Simulation summary

crystal & space group & case & method & remark & result & measured \\
\hline
stishovite (O2Si) & - & - & r2SCAN+D3(BJ) & doubtful: it includes the strain energy of another functional's geometry & energy relative to the P6222 structure 85.83 meV/atom & - \\
CdNiSeTe & #8 & - & PBEsol & - & volume 24.9 Å³ per atom & - \\
Ga2TeS & Fmmm & at 1.5 GPa & PET-OMAD-S (machine-learned potential) & - & volume 22.6 Å³ per atom & - \\
CdSb2Sn & #122 & - & PBE & - & bulk modulus 36 GPa & - \\
O3W & #221 & -2% [001] uniaxial strain & HSE06@PBE & - & calculated band gap 2.13 eV & unstrained O3W (monoclinic I (γ-O3W), P21/c): band gap 2.79 eV (powder, sheet-like crystals, mainly {002} facets) \\
Al4BN6Y & #156 & - & LDA & - & calculated band gap 2.03 eV & - \\
Bi2STe2 & - & freestanding sheet, biaxial strain ε∥ = +4% & PBE & - & ionization energy 5.70 eV & - \\
Ba2O6PbZr & #225 & - & PBE & - & volume 15.7 Å³ per atom & - \\
Pb2ZrTiO6 & Pmm2 & +4.5% biaxial strain in the (001) plane & PBEsol & - & mean in-plane stress, positive in tension 4.187 GPa & - \\
NbO6Pb2Sb & #25 & - & MACE-MPA-0 (machine-learned potential) & - & volume 16.7 Å³ per atom & - \\
FeMnNi6 & #123 & under biaxial strain of -1.5% in the (110) plane & PBEsol & - & magnetic moment 1.18 μB per atom & - \\
Cd3S2Se & #156 & - & PET-OMat-S (machine-learned potential) & - & volume 27.4 Å³ per atom & - \\
Pb2STe & R-3m & - & PBE & - & formation energy -0.46 eV per atom & - \\
antipolar orthorhombic HfO2 & - & - & WC & - & calculated band gap 3.97 eV & HfO2 (monoclinic, P21/c): band gap 5.8 eV \\
smithsonite (ZnCO3) & R-3c & +1.5% biaxial strain in the (0001) plane & WC & - & hole mass (harmonic mean over directions) 1.686 m_e; energy relative to the unstrained cell 3.728 meV/atom; mean in-plane stress, positive in tension 4.242 GPa & - \\
C2FeNiO6 & #148 & - & PBE & not the ground state & volume 9.6 Å³ per atom & - \\
MgTe6Zn5 & #8 & - & PBE & - & formation energy -0.52 eV per atom & - \\
AlPSe3 & #148 & - & r2SCAN+rVV10 & - & formation energy -0.38 eV per atom & - \\
HfTi3O8 & Cm & +3.6% biaxial strain in the (001) plane, other dimensions held & PBE & - & electron effective mass 0.91 electron masses & - \\
Cu3PS4 & #6 & under biaxial strain of -1.6% in the (001) plane & LDA & - & volume 16.4 Å³ per atom & unstrained Cu3PS4 (Pmn21): volume 17.52 Å³/atom (diffraction) \\
2H delafossite AlCuO2 & - & - & PBE+D3(BJ)+U & - & calculated smallest direct gap 3.352 eV & - \\
Co8Nb3Ti & #115 & - & MACE-MPA-0 (machine-learned potential) & - & volume 12.7 Å³ per atom & - \\
BiGe2SbTe5 & #8 & -2.25% (001) biaxial strain, out-of-plane dimension fixed & r2SCAN & - & calculated smallest direct gap 0.314 eV & - \\
ordered Sn0.5Si0.5O2 & #109 & - & HSE06@PBE & - & calculated smallest direct gap 3.984 eV & - \\
Cr2CuS4 & #10 & - & revPBE & - & density of states within about 0.2 eV of the Fermi level 0.533 states/eV per atom; spin polarisation near the Fermi level 83.26 %; largest spin moment on one atom 2.554 μB & - \\
AlB3N4 & #187 & - & r2SCAN+D3(BJ) & - & volume 10.7 Å³ per atom & - \\
PdPt2Si4Ti & #6 & - & PET-OMat-S (machine-learned potential) & - & shear modulus (Hill average) 49.59 GPa; Young's modulus (Hill average) 133.7 GPa; Poisson's ratio (Hill average) 0.348; longitudinal speed of sound in a polycrystal 4.899 km/s; transverse speed of sound in a polycrystal 2.364 km/s; elastic Debye temperature 318.2 K & - \\
O6PbSn2Sr & #107 & - & PBE & - & electron effective mass 0.22 electron masses & - \\
cubic Ba2BiTaO6 & Fm-3m & +3% uniaxial strain along [111] & AM05 & - & energy relative to the unstrained cell 3.355 meV/atom; uniaxial stress, positive in tension 2.123 GPa & - \\
Al3Cu2Ir & #42 & under 6 GPa & PET-MAD-S 1.6 (machine-learned potential) & - & volume 13.2 Å³ per atom & - \\
CuPt3 & #47 & - & AM05 & - & density of states within about 0.2 eV of the Fermi level 1.332 states/eV per atom; mean Fermi velocity 2.746 10⁵ m/s & - \\
InNi2O6Sb & #146 & under biaxial strain of +3% in the (0001) plane & PBE+D2 & doubtful: the gap is so narrow that the bands may be crossed or inverted & calculated smallest direct gap 0.172 eV & - \\